With r2SCAN+rVV10, we obtain for rhombohedral TlAg2IO6 [R-3] a bulk modulus K of 131 GPa.
Calculations on trigonal ordered In0.5Ga0.5Sb2 [P3m1] with r2SCAN+rVV10 yield a total magnetic moment per atom of 0.00 Bohr magnetons per atom.
With DFT-r2SCAN, we obtain for Tl6Ba6Hf4IrTa7O36 [P3m1] a total magnetic moment per atom of 0.00 Bohr magnetons per atom.
Calculations on orthorhombic Co5Ge [Cmmm] with DFT-r2SCAN yield a total magnetic moment per atom of 1.42 Bohr magnetons per atom.
With r2SCANh, we obtain for Sr2Pt3O8 [R-3m] a calculated E_g^dir of 2.19 eV, a ρ_calc of 8.01 g/cm³ and a ΔE vs. competing phases of -26 meV atom⁻¹.
Calculations on tetragonal Pb2TiO6 [P4_2/mnm] with HSE06 with spin-orbit coupling yield an E_g,dir − E_g (HSE06+SOC) of 0.00 eV and a SOC-induced band gap narrowing (HSE06) of -0.03 eV.
Calculations on Ba2Y2S5 [Cmcm] with DFT-r2SCAN yield a ρ_calc of 4.07 g/cm³, a ΔE vs. competing phases of 67 meV atom⁻¹ and a cohesive energy of 5.42 eV atom⁻¹.
With DFT-HSE06, we obtain for tetragonal AlV2O4 [I-4m2] a volume per atom of 10.0 Å3/atom. In the lab, AlV2O4 (Fd-3m) shows a volume of 9.82 Å³/atom (diffraction).
Calculations on Cu2TaO4 [P21/c] with DFT-r2SCAN yield a calculated bandgap of 0.41 eV.
Calculations on monoclinic FeScRuO5 [C2/m] with r2SCAN+U yield a ρ_calc of 5.11 g/cm³, a ΔE vs. competing phases of 49 meV atom⁻¹ and a total DOS at the Fermi energy of 0.08 per eV per atom.
With DFT-r2SCAN, we obtain for orthorhombic Ti5Si4 [Pnma] a bulk modulus K of 150 GPa.
Calculations on trigonal InGaS [P-3m1] with PET-MAD, harmonic, on a structure that the potential relaxed and DFT didn't yield a frequency of the softest zone-centre optic mode with a machine-learning interatomic potential (negative when imaginary) of 2 cm-1, a MLIP highest zone-center phonon frequency without the non-analytical correction of 362 cm-1, a minimum phonon frequency over cell-doubling q-points with a machine-learned interatomic potential (negative values denote imaginary frequencies) of -36 cm-1, an imaginary soft-mode frequency from an ML potential (most negative value, 0 if none) of -36 cm-1 and a MLIP maximum phonon frequency of 379 cm-1.
Calculations on triclinic Co3TeO5 [P-1] with r2SCAN+U+rVV10 yield an E_form of -1.08 eV atom⁻¹.
Calculations on orthorhombic NiAlS2 [I2_12_12_1] with DFT-r2SCAN yield a volume per atom of 17.8 Å3/atom.
Calculations on AgFe4F14 [C2/c] with r2SCAN+U yield a calculated bandgap of 1.43 eV.
With r2SCAN+rVV10, we obtain for trigonal dialuminum triselenide (Al2Se3) [P3m1] a calculated E_g^dir of 2.26 eV. In the lab, Al2Se3 (wurtzite, P63mc) shows a band gap of 3.1 eV (298 K).